cubic TiWAl4 in F-43m by MACE-MPA-0 (machine-learned potential) -> volume 15 Å^3/atom
orthorhombic YAlSi in Cmcm by GGA-PBE -> volume 20 Å^3/atom; vs experimental value: volume 19.57 Å³/atom (diffraction)
CdZnTe2 in I-42d by GGA-PBEsol -> volume 31 Å^3/atom
tetragonal ZrNbC2 in P4/mmm by PET-OMAD-S (machine-learned potential) -> volume 12 Å^3/atom
orthorhombic VWGe2Si2 in Cmmm by GGA-PBE -> volume 14 Å^3/atom
hexagonal MoRe3 in P-6m2 by PET-OMAD-S (machine-learned potential) -> volume 15 Å^3/atom
orthorhombic CoPdSbAs in Pmm2 by r²SCAN -> volume 17 Å^3/atom
orthorhombic Li2MgAg in Pmmm, 3 + 3 superlattice by SevenNet-0 (machine-learned potential) -> volume 18 Å^3/atom
3R-MoSSe in R3m by PBE+D3(BJ) -> volume 18 Å^3/atom
tetragonal lithium thiophosphate (Li3PS4) in I-42m by GGA-PBE -> volume 20 Å^3/atom
orthorhombic TaNb3BiAsP2 in Pmm2, 1 + 1 superlattice by PET-OMAD-S (machine-learned potential) -> volume 18 Å^3/atom
trigonal In3AsSb2 in P3m1 by PET-OMAD-S (machine-learned potential) -> volume 32 Å^3/atom